{"compound": "wurtzite ZnO", "space_group": "P63mc", "method": "LDA", "volume [Å³/atom]": 11.2, "experiment": "volume = 11.90 Å³/atom (293 K, diffraction)"}
{"compound": "tetragonal BaCuNiAs2", "space_group": "I-4m2", "method": "PBEsol", "volume [Å³/atom]": 20.1}
{"compound": "trigonal Pb5Ge11", "space_group": "P3m1", "method": "r²SCAN", "volume [Å³/atom]": 28.3}
{"compound": "Li4TiCO6", "space_group": "C2", "method": "MACE-MPA-0 (machine-learned potential)", "volume [Å³/atom]": 10.4}
{"compound": "trigonal Hf3Zr3Al6C10", "space_group": "P-3m1", "system": "-2% uniaxial strain along [0001]", "method": "PET-OMAD-S (machine-learned potential)", "volume [Å³/atom]": 11.7}
{"compound": "BaPtPb", "space_group": "P-6m2", "method": "PET-MAD-S 1.6 (machine-learned potential)", "volume [Å³/atom]": 31.0}
{"compound": "orthorhombic PtPdSi2", "space_group": "Pmn21", "method": "PBE", "volume [Å³/atom]": 15.2}
{"compound": "P-AuBr", "method": "PBE+D3(BJ)", "volume [Å³/atom]": 27.3, "experiment": "volume = 28.02 Å³/atom (diffraction)"}
{"compound": "rhombohedral ordered Si1.5Ge1.5N4", "space_group": "R3", "system": "+4.5% uniaxial strain along [0001]", "method": "PBEsol", "volume [Å³/atom]": 10.8}
{"compound": "rhombohedral YGaO3", "space_group": "R-3", "system": "R-3 order with 71% unlike pairs", "method": "r²SCAN", "volume [Å³/atom]": 11.9}
{"compound": "TiFeTe4", "space_group": "P2/m", "method": "rVV10", "volume [Å³/atom]": 26.4}
{"compound": "wurtzite CdTe", "space_group": "P63mc", "method": "PBEsol", "volume [Å³/atom]": 33.9, "experiment": "CdTe (F-43m): volume = 34.01 Å³/atom (diffraction)"}
{"compound": "trigonal TaTi2MoCN3", "space_group": "P3m1", "method": "PBE", "volume [Å³/atom]": 10.4}
{"compound": "TiMoRu6", "space_group": "P-6m2", "method": "PBEsol", "volume [Å³/atom]": 13.8}
{"compound": "NbWO4", "space_group": "I-4m2", "system": "+0.8% biaxial strain in the (001) plane", "method": "r²SCAN", "volume [Å³/atom]": 11.4}
{"compound": "InGaAsSb", "space_group": "P3m1", "system": "-0.8% biaxial strain in the (10-10) plane", "method": "SevenNet-l3i5 (machine-learned potential)", "volume [Å³/atom]": 29.9}